{"compound": "NbS4Ti", "space_group": "P-6m2", "system": "applied [11-20]–[1-100] shear of +3.38%", "method": "LDA", "electronic density of states near the Fermi level (within about 0.2 eV) [states/eV per atom]": 0.563, "energy relative to the unstrained structure [meV/atom]": 3.978, "shear component of the stress tensor [GPa]": 2.069}
{"compound": "CdHgMg2Te4", "space_group": "Cm", "method": "PBEsol", "d_min(Te–first shell) [Å]": 2.781, "longest Te–neighbour distance in the first coordination sphere [Å]": 2.833}
{"compound": "B2Fe5P", "space_group": "I4/mcm", "system": "+4.5% equibiaxial strain in (001)", "method": "PBEsol", "remark": "doubtful", "energy relative to the unstrained structure [meV/atom]": 32.26}
{"compound": "N3Nb2Zr", "space_group": "P-3m1", "system": "lattice parameters set to TaNb2N3 values", "method": "PBEsol", "electronic density of states near the Fermi level (within about 0.2 eV) [states/eV per atom]": 0.420}
{"compound": "TiTaW2Co12", "space_group": "Amm2", "system": "-1.5% biaxial strain in the (001) plane", "method": "PET-OMat-S (machine-learned potential)", "energy relative to the unstrained structure [meV/atom]": 8.039, "average of the two in-plane principal stresses (tension taken as positive) [GPa]": -7.415}
{"compound": "1T-stannic selenide", "system": "8 GPa", "method": "PBE+D3(BJ)", "ΔV/V [%]": -13.93}
{"compound": "CaF2-type cobalt disilicide", "method": "LDA", "minimum optical phonon frequency ω_min at the Γ point (imaginary modes negative) [1/cm]": 351.6}
{"compound": "NbSi2Ti", "space_group": "Cmmm", "method": "vdW-DF-cx", "ΔH_f [eV per atom]": -0.48}
{"compound": "Ag5Pb2O6", "space_group": "P-31m", "system": "-3.6% uniaxial strain along [0001]", "method": "PBE", "V/N [A^3/atom]": 15.8, "lab value": "unstrained Ag5Pb2O6 (P-31m): volume 15.03 Å³/atom (diffraction)"}
{"compound": "CuAlSiSe4", "space_group": "I-4", "system": "+3% biaxial strain in the (001) plane", "method": "PBE", "energy relative to the unstrained structure [meV/atom]": 7.481, "average of the two in-plane principal stresses (tension taken as positive) [GPa]": 1.600}
{"compound": "NbS7SeW3", "space_group": "Cm", "system": "+2% uniaxial strain parallel to [100]", "method": "PBE+D3(BJ)", "V/N [A^3/atom]": 18.2}
{"compound": "Cd4S3Se", "space_group": "P3m1", "method": "PBE", "calculated minimum direct band gap [eV]": 0.683}
{"compound": "AlBi2FeO6", "space_group": "R3", "system": "+2.4% uniaxial strain parallel to [1-100]", "method": "SevenNet-0 (machine-learned potential)", "remark": "not the ground state", "V/N [A^3/atom]": 12.1}
{"compound": "ilmenite silver bismuthate", "method": "PBEsol", "remark": "doubtful", "electronic density of states near the Fermi level (within about 0.2 eV) [states/eV per atom]": 0.241}
{"compound": "InScO3", "space_group": "P63/mmc", "system": "+1.5% biaxial strain in the (0001) plane", "method": "rev-vdW-DF2", "calculated energy gap [eV]": 2.22}
{"compound": "CaHgLa4Se8", "space_group": "I-4", "method": "PET-MAD-S 1.6 (machine-learned potential)", "ΔH_f [eV per atom]": -1.99}
{"compound": "Al2GaN3", "space_group": "P3m1", "method": "PBE", "a [Å]": 3.158, "lattice parameter c [Å]": 15.29, "D_calc [g/cm³]": 4.167, "mean nearest-neighbour (NN) spacing [Å]": 1.918, "d_min(Ga–first shell) [Å]": 1.940, "longest Ga–neighbour distance in the first coordination sphere [Å]": 1.989}
{"compound": "KO3Cl", "space_group": "Pnma", "system": "+2.25% shear strain between [001] and [100]", "method": "GLLB-SC", "remark": "doubtful", "hole effective mass (harmonic mean over directions) [m0]": 9.325}
{"compound": "GeO7SiY2", "space_group": "Cm", "system": "+1% uniaxial strain parallel to [001]", "method": "PBEsol", "a [Å]": 6.895, "b [Å]": 9.004, "lattice parameter c [Å]": 4.895, "D_calc [g/cm³]": 4.363, "mean nearest-neighbour (NN) spacing [Å]": 1.784, "d_min(Y–first shell) [Å]": 2.204}
{"compound": "iron digermanide", "space_group": "P4/mmm", "method": "PBE", "magnetic moment [μB per atom]": 0.05}
{"compound": "Ba2O6TiZr", "space_group": "Amm2", "system": "applied [010]–[100] shear of +3.38%", "method": "CHGNet 0.3.0 (machine-learned potential)", "energy relative to the unstrained structure [meV/atom]": 3.341, "shear component of the stress tensor [GPa]": 2.181}
{"compound": "BaNCTeCl", "space_group": "P21/m", "system": "+2.4% biaxial strain in the (100) plane", "method": "PBE", "V/N [A^3/atom]": 29.4}
{"compound": "AlCu2GaO4", "space_group": "P-3m1", "system": "+2% equibiaxial strain in (0001)", "method": "PBE0", "calculated minimum direct band gap [eV]": 4.715}
{"compound": "Hf5Ni9P3Si4", "space_group": "P-6", "method": "PBE", "a [Å]": 9.441, "lattice parameter c [Å]": 3.678}
{"compound": "BiCl12K4V", "space_group": "R-3m", "method": "PBEsol", "largest local spin magnetic moment μ_spin [μ_B]": 0.631}
{"compound": "HfSi4V3", "space_group": "Pmm2", "system": "-1% equibiaxial strain in (100)", "method": "PBE", "electronic density of states near the Fermi level (within about 0.2 eV) [states/eV per atom]": 0.597, "energy relative to the unstrained structure [meV/atom]": 0.810, "average of the two in-plane principal stresses (tension taken as positive) [GPa]": -1.015}
{"compound": "MoTaS4", "space_group": "P-6m2", "method": "PBE+D3(BJ)", "ΔH_f [eV per atom]": -1.09}
{"compound": "AlCdScTe4", "space_group": "I-4", "method": "LDA", "effective mass of electrons [m0]": 0.45}
{"compound": "alpha-elemental tin", "space_group": "Fd-3m", "system": "+0.5% equibiaxial strain in (001)", "method": "PBEsol", "V/N [A^3/atom]": 34.9, "lab value": "unstrained Sn (Fd-3m): volume 34.19 Å³/atom (diffraction)"}
{"compound": "barium metasilicate", "space_group": "Amm2", "system": "+2% equibiaxial strain in (001)", "method": "PBE0@PBE", "calculated energy gap [eV]": 5.28}
{"compound": "ClCs2PRb2", "space_group": "R-3m", "method": "PET-OMat-S (machine-learned potential)", "C44 [GPa]": 5.20}
{"compound": "iron diantimonide", "space_group": "Pnnm", "system": "initial space group Pnn2", "method": "PBEsol", "V/N [A^3/atom]": 19.3, "lab value": "volume 20.32 Å³/atom (diffraction)"}